1. Sm2FeGe4 [Amm2, orthorhombic]: r2SCAN atomic volume 20 Å³/atom
2. Mg4VO5 [I4/m, tetragonal]: r2SCAN+U atomic volume 9 Å³/atom
3. YCo2GaC [Cmcm, orthorhombic]: r2SCAN atomic volume 14 Å³/atom
4. Y3Zr2N4 [C2/m]: r2SCAN atomic volume 15 Å³/atom
5. SrLaNiRuO6 [Pc, monoclinic]: r2SCAN atomic volume 12 Å³/atom
6. AuInI4 [I-4, tetragonal]: r2SCAN+rVV10 atomic volume 39 Å³/atom
7. juangodoyite Na2Cu(CO3)2 [P21/c, monoclinic]: r2SCAN+U atomic volume 12 Å³/atom [lab value: volume 11.52 Å³/atom (120 K, diffraction)]
8. VGe2 [P6222]: r2SCAN atomic volume 14 Å³/atom
9. HfTe [Pnma, orthorhombic]: r2SCAN atomic volume 24 Å³/atom
10. CuZn2GaTe4 [I-42m, tetragonal]: HSE06+D3 atomic volume 27 Å³/atom
11. CuBSeS [I212121, orthorhombic]: r2SCAN atomic volume 15 Å³/atom
12. Ti3MoGa2 [Cmmm, orthorhombic]: r2SCAN atomic volume 16 Å³/atom
13. CaPtSi3 [I4mm, tetragonal]: r2SCAN atomic volume 18 Å³/atom
14. Mn3Co8Si5 [Pm-3m, cubic]: r2SCAN atomic volume 11 Å³/atom
15. Mo4Co2C [Fd-3m, cubic]: r2SCAN atomic volume 13 Å³/atom
16. Ti2TaSn [Fm-3m, cubic]: r2SCAN atomic volume 18 Å³/atom
17. GeMoO2 [R-3m, rhombohedral]: r2SCAN atomic volume 12 Å³/atom
18. ordered Mg0.5Hg0.5O [R-3m, rhombohedral]: r2SCAN+U atomic volume 13 Å³/atom
19. Al5Sb3Te3 [Pmm2, orthorhombic]: r2SCAN atomic volume 31 Å³/atom
20. Ru4Ir5 [R-3m, rhombohedral]: r2SCAN atomic volume 14 Å³/atom
21. wollastonite (CaSiO3) [P-1]: r2SCAN atomic volume 13 Å³/atom [lab value: volume 13.23 Å³/atom (diffraction)]
22. KCa(CO3)F (potassium calcium fluorocarbonate) [P-6m2, hexagonal]: r2SCAN atomic volume 14 Å³/atom [lab value: volume 14.32 Å³/atom (293 K, diffraction)]
23. Ti2VO4 [Fdd2]: r2SCAN+U atomic volume 11 Å³/atom
24. Mg3VO4 [P2/c, monoclinic]: r2SCAN+U atomic volume 10 Å³/atom
25. Rb2Ti4O9 (rubidium tetratitanate) [C2/m, monoclinic]: r2SCAN+U atomic volume 14 Å³/atom
26. Hf5TaC6 [C2/m]: r2SCAN atomic volume 12 Å³/atom
27. Bi6TaO12 [R-3, rhombohedral]: r2SCAN atomic volume 15 Å³/atom
28. Ba3PbCl4F4 [P4mm, tetragonal]: r2SCAN atomic volume 23 Å³/atom
29. alpha-plumbic oxide [Pbcn, orthorhombic], spin-paired calculation: r2SCAN atomic volume 14 Å³/atom [lab value: PbO2 (Pbcn): volume 13.49 Å³/atom (diffraction)]
30. Sr4Bi2O [I4mm, tetragonal]: r2SCAN0 atomic volume 31 Å³/atom
31. Ti2PdC [P63/mmc, hexagonal]: r2SCAN atomic volume 13 Å³/atom
32. Cu6ZnSi [P-6m2, hexagonal]: r2SCAN atomic volume 12 Å³/atom